{"compound": "IrNiSi2", "space_group": "Pmn2_1", "system": "(001) biaxial strain, ε = -1.5%", "method": "rSCAN", "near-Fermi-level density of states (DOS, window half-width ≈ 0.2 eV) [states/eV per atom]": 0.159}
{"compound": "HfTaNb2C4", "space_group": "Cmmm", "system": "at p = 1.5 GPa", "method": "PBE", "near-Fermi-level density of states (DOS, window half-width ≈ 0.2 eV) [states/eV per atom]": 0.330}
{"compound": "TaV2HfSi4", "space_group": "Pmmm", "system": "at 4 GPa", "method": "PBEsol", "near-Fermi-level density of states (DOS, window half-width ≈ 0.2 eV) [states/eV per atom]": 0.639}
{"compound": "Hf3Ag3Sn2", "space_group": "P4mm", "method": "PBE", "near-Fermi-level density of states (DOS, window half-width ≈ 0.2 eV) [states/eV per atom]": 0.314}
{"compound": "ScNbMo2", "space_group": "P2/m", "method": "r2SCAN", "near-Fermi-level density of states (DOS, window half-width ≈ 0.2 eV) [states/eV per atom]": 0.911, "mean carrier speed at the Fermi energy [10⁵ m/s]": 4.206}
{"compound": "B2 CoAl", "space_group": "Pm-3m", "system": "at p = 10 GPa", "method": "PBE", "near-Fermi-level density of states (DOS, window half-width ≈ 0.2 eV) [states/eV per atom]": 0.401, "mean carrier speed at the Fermi energy [10⁵ m/s]": 3.284}
{"compound": "SiAl2", "space_group": "P6_222", "method": "RPBE", "near-Fermi-level density of states (DOS, window half-width ≈ 0.2 eV) [states/eV per atom]": 0.417}
{"compound": "TaMo5", "space_group": "P2/m", "system": "uniaxial strain ∥ [010]: +3%", "method": "PBE", "near-Fermi-level density of states (DOS, window half-width ≈ 0.2 eV) [states/eV per atom]": 0.505}
{"compound": "PdNiSi2", "space_group": "Pmc2_1", "method": "PBE", "near-Fermi-level density of states (DOS, window half-width ≈ 0.2 eV) [states/eV per atom]": 0.275}
{"compound": "In2TeS", "space_group": "R-3m", "method": "PBEsol+D3(BJ)", "near-Fermi-level density of states (DOS, window half-width ≈ 0.2 eV) [states/eV per atom]": 0.516, "mean carrier speed at the Fermi energy [10⁵ m/s]": 6.901}
{"compound": "β-Co", "method": "r2SCAN", "near-Fermi-level density of states (DOS, window half-width ≈ 0.2 eV) [states/eV per atom]": 0.652, "mean carrier speed at the Fermi energy [10⁵ m/s]": 5.374, "spin polarization around the Fermi energy [%]": -61.34, "G_VRH [GPa]": 104.3, "modulus of elasticity (Hill average) [GPa]": 267.9, "elastic stiffness c11 [GPa]": 279.3, "measured": "Young's modulus = 199.7 GPa (β (fcc), 298 K), C11 = 225 GPa (298 K); Co (ε, hexagonal, P63/mmc): shear modulus = 76 GPa"}
{"compound": "monoclinic NbTe2", "space_group": "C2/m", "system": "(001) biaxial strain, ε = +0.8%", "method": "PBE+D3(BJ)", "near-Fermi-level density of states (DOS, window half-width ≈ 0.2 eV) [states/eV per atom]": 0.407, "strain energy [meV atom⁻¹]": 0.908, "mean in-plane stress σ∥ (positive = tensile) [GPa]": 1.013}